compound & space group & case & functional & volume [Å³ per atom] & lab value \\
\hline
Eu$_{2}$Te$_{5}$ & Cmcm & - & r2SCAN+rVV10 & 31.1 & - \\
In4Te3 & Pnnm & - & r2SCAN+rVV10 & 32.1 & volume = 31.62 Å³/atom (diffraction) \\
Ga$_{3}$Ru$_{4}$Ta & I4/mmm & - & r2SCAN+rVV10 & 13.9 & - \\
Ti$_{3}$Pb$_{4}$TeO$_{13}$ & R3m & - & r2SCANh & 13.1 & - \\
Ti3InN & Pm-3m & - & r2SCAN meta-GGA & 14.8 & - \\
CuGa$_{2}$Se$_{4}$O$_{12}$ & P2$_{1}$/c & - & r2SCAN+U+rVV10 & 13.5 & - \\
ZrCuSiAs-type LaMnAsO & P4/nmm & - & r2SCANh & 19.5 & - \\
AgSbSO2F6 & P21/c & - & r2SCAN meta-GGA & 15.3 & - \\
Y24Al7RhO48 & P1 & - & r2SCAN meta-GGA & 13.1 & - \\
NiCu$_{6}$Y$_{2}$Ba$_{4}$O$_{15}$ & Amm2 & - & r2SCAN meta-GGA & 13.3 & - \\
ThAs & Fm$\bar{3}$m & - & r2SCAN meta-GGA & 27.1 & volume = 26.62 Å³/atom (diffraction) \\
V$_{3}$GaN$_{2}$ & P6$_{3}$/mmc & - & r2SCAN meta-GGA & 10.9 & - \\
FeCoB2 & Pmc21 & - & r2SCAN meta-GGA & 7.8 & - \\
CuYSe$_{2}$ & P2$_{1}$/c & - & r2SCAN meta-GGA & 21.1 & - \\
Ga$_{2}$Ti$_{6}$O & C2/m & no spin & r2SCAN meta-GGA & 14.7 & - \\
Sc$_{3}$SbS & C2/c & - & r2SCAN+rVV10 & 21.6 & - \\